Simulation summary

compound; symmetry; case; theory; result; observed
orthorhombic RhIr3; Cmmm; -; r2SCAN; "density of electronic states g(E) within roughly 0.2 eV on either side of the Fermi level 1.005 states/eV per atom; average Fermi velocity 6.215 10⁵ m/s; direction-averaged Drude plasma frequency 9.999 eV; orientation-averaged ρλ product 3.784 10⁻¹⁶ Ω m²"; -
VMo; Cmm2; -; MS2; density of electronic states g(E) within roughly 0.2 eV on either side of the Fermi level 0.853 states/eV per atom; -
tetragonal TaVGe; P4/nmm; -; PBEsol; "density of electronic states g(E) within roughly 0.2 eV on either side of the Fermi level 0.580 states/eV per atom; direction-averaged Drude plasma frequency 3.988 eV; ħω_p,ab 4.022 eV; Drude plasma energy ħω_p along the c axis 3.919 eV; orientation-averaged ρλ product 13.24 10⁻¹⁶ Ω m²; basal-plane ρλ 12.98 10⁻¹⁶ Ω m²"; -
hexagonal Cd2LaZn3; P6/mmm; -; r2SCAN; "density of electronic states g(E) within roughly 0.2 eV on either side of the Fermi level 0.377 states/eV per atom; direction-averaged Drude plasma frequency 4.169 eV; ħω_p,ab 3.822 eV; Drude plasma energy ħω_p along the c axis 4.789 eV; orientation-averaged ρλ product 18.66 10⁻¹⁶ Ω m²; basal-plane ρλ 21.05 10⁻¹⁶ Ω m²"; -
tetragonal NbCu2; I4/mmm; -; r2SCAN; "density of electronic states g(E) within roughly 0.2 eV on either side of the Fermi level 0.698 states/eV per atom; average Fermi velocity 5.874 10⁵ m/s"; -
A15 Mo3Sn; -; -; N12; density of electronic states g(E) within roughly 0.2 eV on either side of the Fermi level 0.609 states/eV per atom; -
tetragonal HfZr3Pd2; P4mm; -; r2SCAN; density of electronic states g(E) within roughly 0.2 eV on either side of the Fermi level 0.660 states/eV per atom; -
Al3PBi2; P3m1; -; vdW-DF3-opt1; density of electronic states g(E) within roughly 0.2 eV on either side of the Fermi level 0.052 states/eV per atom; -
rhombohedral Ga2Al3N3P2; R3m; at p = 5 GPa; HSE06; density of electronic states g(E) within roughly 0.2 eV on either side of the Fermi level 0.036 states/eV per atom; -
rhombohedral Y2SbSe; R-3m; -; optB88-vdW+U+SOC; density of electronic states g(E) within roughly 0.2 eV on either side of the Fermi level 0.392 states/eV per atom; -
trigonal ZrSnSe2Te2; P3m1; in the ZrTiSe2Te2 lattice; LDA; density of electronic states g(E) within roughly 0.2 eV on either side of the Fermi level 0.451 states/eV per atom; -
tetragonal Zr6WPt; I4/mmm; at p = 3 GPa; r2SCAN; density of electronic states g(E) within roughly 0.2 eV on either side of the Fermi level 0.991 states/eV per atom; -
hexagonal Mg2CoSn; P6_3/mmc; uniaxial [11-20] strain of +2%; PBEsol; "density of electronic states g(E) within roughly 0.2 eV on either side of the Fermi level 0.595 states/eV per atom; strain energy per atom 2.887 meV/atom; axial stress under uniaxial loading (tensile positive) 2.371 GPa"; -
FeRhCoSi; F-43m; +1% uniaxial strain along [001]; PBEsol; "density of electronic states g(E) within roughly 0.2 eV on either side of the Fermi level 1.359 states/eV per atom; average Fermi velocity 2.038 10⁵ m/s; spin polarization near the Fermi level -69.87 %; max. atomic spin moment ms 2.831 μB; strain energy per atom -0.746 meV/atom; axial stress under uniaxial loading (tensile positive) -1.507 GPa"; -
hexagonal SrMgAl4; P6/mmm; uniaxial [11-20] strain of -2%; vdW-DF-cx; density of electronic states g(E) within roughly 0.2 eV on either side of the Fermi level 0.479 states/eV per atom; -
tetragonal CeAu2Si2; I4/mmm; -; PBEsol; "density of electronic states g(E) within roughly 0.2 eV on either side of the Fermi level 1.674 states/eV per atom; spin polarization near the Fermi level 71.65 %; max. atomic spin moment ms 0.550 μB"; ordered moment 1.29 μB (for Ce, 5 K, ordered moment of the A-type antiferromagnet)